We ran r²SCAN on TiMnRhGe (space group F-43m) (+1.6% biaxial strain in the (001) plane) and found that its V/N is 13.4 Å³/atom.
When ordered K<sub>0.5</sub>Rb<sub>0.5</sub>SrBi (space group P4mm) is calculated with HSE06, the V/N is 47.3 Å³/atom.
When CuAl (space group Pm-3m) is calculated with EAM (force field), the V/N is 11.5 Å³/atom. When CuAl (C2/m) is measured, the volume is 14.03 Å³/atom (diffraction).
We ran r²SCAN on Y2FeZnC (space group P4/mmm) (+1.2% uniaxial strain along [110]) and found that its V/N is 17.9 Å³/atom.
We ran r²SCAN on L12 CrNi3 (space group Pm-3m) (-2% uniaxial strain along [001]) and found that its V/N is 10.9 Å³/atom.
When rock salt SnSe (space group Fm-3m) is calculated with Hartree-Fock+SOC, the V/N is 31.7 Å³/atom. Measurements on it find a volume of 27.27 Å³/atom (diffraction).
When La<sub>4</sub>Rh<sub>4</sub>PbSi<sub>3</sub> (space group I4mm) is calculated with r2SCAN+SOC, the V/N is 22.5 Å³/atom.
When PbZn<sub>4</sub>SeTe<sub>4</sub> (space group I4/mmm) is calculated with HSE06, the V/N is 24.9 Å³/atom.
We ran r²SCAN on HfVNi<sub>2</sub>Ge<sub>4</sub> (space group P4mm) and found that its V/N is 14.8 Å³/atom.
We ran HSE06 on NbW<sub>4</sub>Mo (space group C2/m) (at 2 GPa) and found that its V/N is 15.9 Å³/atom.
We ran MACE-MPA-0+D3(BJ) (machine-learned potential) on InGaAl3P5 (space group Imm2) (-0.5% biaxial strain in the (001) plane) and found that its V/N is 21.2 Å³/atom.
We ran SevenNet-0+D3(BJ) (machine-learned potential) on rocksaline MgMoN<sub>2</sub> (+2% biaxial strain in the (0001) plane) and found that its V/N is 9.9 Å³/atom. As measured, unstrained MgMoN2 (P63/mmc) has a volume of 9.68 Å³/atom (298 K, diffraction).
We ran MS0 on In3GaPSb3 (space group R3m) and found that its V/N is 31.1 Å³/atom.
We ran SCAN on TaRuAs (space group F-43m) (+3% biaxial strain in the (111) plane) and found that its V/N is 17.7 Å³/atom.
We ran PBEsol on HfTi<sub>5</sub>C<sub>6</sub> (space group P-3m1) and found that its V/N is 10.3 Å³/atom.
When Y<sub>2</sub>NBr<sub>3</sub> (space group C2/m) is calculated with r2SCAN+D3(BJ)-ATM, the V/N is 25.8 Å³/atom.
We ran r²SCAN on HfNi<sub>6</sub>Ga (space group P4/mmm) and found that its V/N is 11.8 Å³/atom.
We ran PET-OMat-S (machine-learned potential) on MgZn4S3Te2 (space group I-4m2) and found that its V/N is 24.4 Å³/atom.
When Cs<sub>2</sub>LiInCl<sub>6</sub> (space group P-3m1) (-0.75% uniaxial strain along [1-100]) is calculated with PBEsol, the V/N is 27.9 Å³/atom. As measured, unstrained Cs2LiInCl6 (R-3m) has a volume of 28.02 Å³/atom (diffraction).
We ran r2SCAN+D3(BJ) on ZrTe (space group P4/nmm) (+2.4% biaxial strain in the (001) plane) and found that its V/N is 25.7 Å³/atom. In experiments on unstrained ZrTe (P-6m2), the volume is 23.68 Å³/atom (diffraction).
We ran PBEsol on Ba<sub>2</sub>Lu<sub>2</sub>O<sub>5</sub> (space group Ima2) and found that its V/N is 17.4 Å³/atom.
When AlLa2Y (space group I-4m2) is calculated with HSE06, the V/N is 30.2 Å³/atom.
We ran r²SCAN on Pd8Si3Ge (space group I4mm) and found that its V/N is 14.8 Å³/atom.
We ran PET-OMat-S (machine-learned potential) on ordered YCoSi<sub>0.25</sub>Ge<sub>0.75</sub> (space group I4mm) and found that its V/N is 18.1 Å³/atom.